At the HSEsol level, AuCsTe (space group Pmma) shows a theoretical band-gap energy of 1.71 eV.
According to HSE06, MoInF<sub>6</sub> (space group R-3) has a theoretical band-gap energy of 3.48 eV.
According to r2SCAN+rVV10, Cs2Te2 (space group Cmce) has a theoretical band-gap energy of 1.57 eV.
According to r2SCAN+rVV10, LaInSeS2 (space group Pnma) has a theoretical band-gap energy of 1.79 eV.
According to r2SCANh, VCu<sub>3</sub>Te<sub>4</sub> (space group P-43m) has a theoretical band-gap energy of 1.25 eV.
At the HSE06 level, Al<sub>6</sub>InAg<sub>24</sub>GdF<sub>48</sub> (space group P1) shows a theoretical band-gap energy of 2.81 eV.
At the r2SCAN+rVV10 level, CoTe3 (space group P21/c) shows a theoretical band-gap energy of 0.00 eV.
At the r2SCAN level, Zr2FeCo5B2 (space group P4/mbm) shows a theoretical band-gap energy of 0.00 eV.
At the HSE06 level, Sn<sub>2</sub>ZnO<sub>5</sub> (space group Cmcm) shows a theoretical band-gap energy of 2.81 eV.
According to HSE06, Mg4Sc5In3S16 (space group R-3m) has a theoretical band-gap energy of 2.86 eV.
At the r2SCAN level, TiNaRbGeO<sub>5</sub> (space group Cmme) shows a theoretical band-gap energy of 3.61 eV.
At the HSE06 level, Al<sub>2</sub>MgSiN<sub>4</sub> (space group Pmn2<sub>1</sub>) shows a theoretical band-gap energy of 5.66 eV.
At the HSE06 level, InMg<sub>2</sub>LiTe<sub>4</sub> (space group Pmn2<sub>1</sub>) shows a theoretical band-gap energy of 2.62 eV.
At the HSE06+D3 level, RbAgTe (space group P4/nmm) shows a theoretical band-gap energy of 1.73 eV.
At the r2SCAN level, AlRh<sub>2</sub>Ge (space group P4/mmm) shows a theoretical band-gap energy of 0.00 eV.
According to HSE06 with spin-orbit coupling, TaAg<sub>3</sub>Te<sub>4</sub> (space group P-43m) has a theoretical band-gap energy of 1.75 eV.
At the r2SCAN level, Mo<sub>6</sub>Sc<sub>2</sub>O<sub>21</sub> (space group R-3) shows a theoretical band-gap energy of 3.77 eV.
According to r2SCANh, Ca<sub>3</sub>SbBO<sub>3</sub> (space group P6<sub>3</sub>/mmc) has a theoretical band-gap energy of 3.04 eV.
According to r2SCAN, V<sub>3</sub>O (space group P2<sub>1</sub>/m) has a theoretical band-gap energy of 0.00 eV.
According to HSE06, Cs<sub>2</sub>Ge<sub>2</sub>Si<sub>2</sub>O<sub>9</sub> (space group P-3) has a theoretical band-gap energy of 5.44 eV.
At the HSE06 level, Na2BaGeTe4 (space group I-42m) shows a theoretical band-gap energy of 1.27 eV.
At the HSE06 level, Ti<sub>3</sub>La<sub>4</sub>O<sub>12</sub> (space group P-3) shows a theoretical band-gap energy of 4.50 eV. Experimentally, Ti3La4O12 (R-3) has a band gap of 3.95 eV (powder, diffuse reflectance onset).
At the HSE06 level, Sn3Ge19Si4 (space group R3) shows a theoretical band-gap energy of 0.86 eV.
According to DD-r2SCANH with spin-orbit coupling, scheelite-type HfSiO4 (space group I41/a) has a theoretical band-gap energy of 7.86 eV. As measured, HfSiO4 (amorphous) has a band gap of 6.0 eV.
At the r2SCAN level, Hf<sub>9</sub>GeSi<sub>4</sub> (space group I4/mcm) shows a theoretical band-gap energy of 0.00 eV.
At the DD-r2SCANH with spin-orbit coupling level, Na2HgCl4 (space group Fd-3m) shows a theoretical band-gap energy of 5.62 eV.
According to r2SCAN+rVV10, InCsAs (space group Immm) has a theoretical band-gap energy of 0.11 eV.
At the HSE06 level, In<sub>15</sub>PbO<sub>24</sub> (space group P2) shows a theoretical band-gap energy of 0.69 eV.
At the HSE06+D3 level, HfSrSe<sub>3</sub> (space group Pnma) shows a theoretical band-gap energy of 0.72 eV.
According to r2SCAN, BiPd<sub>6</sub>Mn<sub>3</sub> (space group P2<sub>1</sub>/m) has a theoretical band-gap energy of 0.00 eV.
According to HSE06, SmSrSbS<sub>4</sub> (space group Pnma) (remark: 4f levels left out) has a theoretical band-gap energy of 2.01 eV.
At the r2SCAN level, Ti3GeSiN6 (space group P21/m) (no spin) shows a theoretical band-gap energy of 0.00 eV.